First-principles data

| compound | symmetry | theory | volume [Å³/atom] | lab value |
|---|---|---|---|---|
| PdGe2 | #58 | DFT (PBEsol) | 17.2 | - |
| Y3Fe2Ge3 | Cmcm | r2SCAN meta-GGA | 19.8 | - |
| NaTl-type LiCd | #227 | r2SCAN meta-GGA | 18.6 | - |
| Ba4CdPb6 | #187 | r²SCAN+rVV10 | 38.0 | - |
| Zn3Ge2Te5 | #160 | r²SCAN+rVV10 | 27.8 | - |
| MgRhH | #51 | r2SCAN meta-GGA | 11.0 | - |
| Cd2PoSe | #31 | r2SCAN meta-GGA | 33.3 | - |
| Hf2Cu2In | #127 | r2SCAN meta-GGA | 17.5 | - |
| RbZnF3 | #194 | r2SCAN meta-GGA | 16.1 | - |
| KBaPd3Au | #160 | r2SCAN meta-GGA | 21.4 | - |
| SrCaPd2H4 | #123 | r2SCAN meta-GGA | 12.8 | - |
| ZnCN2 | R-3m | HSE06 hybrid DFT | 10.8 | ZnCN2 (I-42d): volume = 13.16 Å³/atom (293 K, diffraction) |